crystal, symmetry, case, theory, remark, result, experiment
trirutile MgO₆Sb₂, -, +1.5% (001) biaxial strain, PBE, -, computed smallest direct gap 0.905 eV, "unstrained MgO6Sb2 (P42/mnm): band gap = 4.05 eV (powder, UV-vis diffuse reflectance)"
In6NP5, C222, -, PBEsol, -, enthalpy of formation -0.1 eV per atom, -
tetragonal BaP₂Pd₂, "P4/mmm, No. 123", -, LDA (VWN), doubtful, average DOS within approximately ±0.2 eV of the Fermi level 0.332 states/eV per atom, -
Sn3Pb6Si, R3m, -, LDA, -, average DOS within approximately ±0.2 eV of the Fermi level 0.175 states/eV per atom, -
hexagonal Si₂TaTi, "P6̄m2, No. 187", [001] axis strained uniaxially by +2.4%, PBEsol, -, average DOS within approximately ±0.2 eV of the Fermi level 0.466 states/eV per atom; mean magnitude of the group velocity on the Fermi surface 5.945 10⁵ m/s, -
monoclinic C₂Ge₄Si₅Sn, "Cm, No. 8", [100] axis strained uniaxially by +2.4%, SCAN, -, average DOS within approximately ±0.4 eV of the Fermi level 0.049 states/eV per atom; energy difference ΔE with respect to the unstrained lattice 4.773 meV per atom; uniaxial normal stress (compression negative) 3.602 GPa, -
hexagonal Mo₂N₃V, "P6̄m2, No. 187", -, PBEsol, -, average DOS within approximately ±0.4 eV of the Fermi level 0.489 states/eV per atom, -
monoclinic As₂Se₃, "C2/m, No. 12", -, rVV10, -, cell volume per atom 25 A^3/atom, volume = 23.13 Å³/atom (diffraction)
monoclinic As₆SbSn₅, "Cm, No. 8", +1% (100) biaxial strain, PBE, -, lattice parameter a 7.260 Å; b-axis length 12.17 Å; length of lattice vector c 7.948 Å; crystallographic density Dx 6.090 g/cm3; mean distance to the closest neighbouring atom 2.708 Å; shortest Sb nearest-neighbour distance 2.688 Å, -
3C-CSi, -, -, rSCAN, -, computed smallest direct gap 5.090 eV, "smallest direct gap = 6.0 eV (3C, 298 K)"
orthorhombic Fe₄Ga₂Ho₃Si₂, "Immm, No. 71", -, PBE, -, cell volume per atom 17 A^3/atom, -
TiO2, P3121, -, revPBE, doubtful: this method may have relaxed the cell to another structure than the given one, computed smallest direct gap 3.457 eV, "TiO2 (anatase, I41/amd): smallest direct gap = 3.5 eV"
vacancy-ordered double perovskite Cl₆Cs₂Sn, -, under 1 GPa, LDA, -, computed band gap Eg 2.3 eV, "Cl6Cs2Sn (vacancy-ordered double perovskite, Fm-3m) at ambient pressure: band gap = 3.9 eV"
tetragonal Cd₂EuNa, "P4/mmm, No. 123", -, PBEsol, -, density of states at the Fermi level 0.858 states/eV per atom; spin polarization near the Fermi level 6.94 %; maximum atom-resolved spin moment 6.815 μB, -
B1 BrNa, -, under 8 GPa, PBE, -, cell volume per atom 22 A^3/atom, "BrNa (Fm-3m) at ambient pressure: volume = 26.65 Å³/atom (305 K, diffraction)"
trigonal S₃Se₃Sn₂W, "P3m1, No. 156", -, r²SCAN+rVV10, -, average DOS within approximately ±0.2 eV of the Fermi level 0.177 states/eV per atom, -
orthorhombic BrCrS, "Pmmn, No. 59", -, LDA+U, -, net spin moment 1.0 Bohr magnetons per atom, "saturation moment per atom = 0.9167 μB (orthorhombic layered van der Waals, single crystal, in a saturating field, magnetization)"
orthorhombic O₆Pb₂ScTa, "Amm2, No. 38", -, r²SCAN+rVV10, -, computed smallest direct gap 3.256 eV, -
HfZr2NbO8, P-4m2, "+1.5% biaxial strain in the (001) plane, other dimensions held", PBE, "doubtful: the average over energy may be far from the value at the Fermi level itself, and can even change the other way", average DOS within approximately ±0.4 eV of the Fermi level 0.252 states/eV per atom, -
beta-quartz O₂Si, -, "uniaxially strained by +1.5% along [11̄00], zero transverse strain", PET-OMat-S (machine-learned potential), -, energy difference ΔE with respect to the unstrained lattice 1.919 meV per atom; uniaxial normal stress (compression negative) 2.927 GPa, -
orthorhombic Ca₂CdGe, "Fmmm, No. 69", -, PBE, doubtful, shortest Ge nearest-neighbour distance 3.175 Å, -
tetragonal Cs₂GeI₆Sn, "P4/m, No. 83", "uniaxially strained by -3% along [001], zero transverse strain", SevenNet-l3i5 (machine-learned potential), -, energy difference ΔE with respect to the unstrained lattice 5.005 meV per atom; uniaxial normal stress (compression negative) -1.231 GPa, -
orthorhombic Pt₃Rb₂S₄, "Fmmm, No. 69", -, HSEsol, -, computed band gap Eg 2.4 eV, -
orthorhombic O₄TiW, "Cmmm, No. 65", +2% (010) biaxial strain, PBE, -, computed band gap Eg 0.0 eV, -
monoclinic CdMg₅O₆, "C2/m, No. 12", -, PBE, -, Cd-site bond length averaged over the 6 nearest neighbours 2.292 Å, -
rhombohedral FeO₃Sb, "R3m, No. 160", -, r2SCAN, -, conduction-band effective mass 2.77 m₀, -
tetragonal CoFeLa₂Si₂, "P4̄m2, No. 115", -1% (100) biaxial strain, PET-OMat-S (machine-learned potential), -, cell volume per atom 20 A^3/atom, -
tetragonal KNbO₆SrZr, "P4/nmm, No. 129", +0.75% (001) biaxial strain, r2SCAN, -, lattice parameter a 5.816 Å; length of lattice vector c 8.138 Å; crystallographic density Dx 4.908 g/cm3; mean distance to the closest neighbouring atom 2.181 Å; shortest K nearest-neighbour distance 2.886 Å; maximum first-shell K–neighbour separation r_max 2.910 Å, -
HfZrMo4, F-43m, -, PBEsol, -, computed band gap Eg 0.0 eV, -
Sr2RuSnO6, I4/m, -, r2SCAN, not the ground state, maximum atom-resolved spin moment 1.532 μB, -
monoclinic NiPS₃, "C2/m, No. 12", +1% (001) biaxial strain, PBE+D3(BJ), -, cell volume per atom 18 A^3/atom, -
tetragonal Mg₆O₈V, "I4/mmm, No. 139", -, r2SCAN, -, maximum atom-resolved spin moment 0.950 μB, -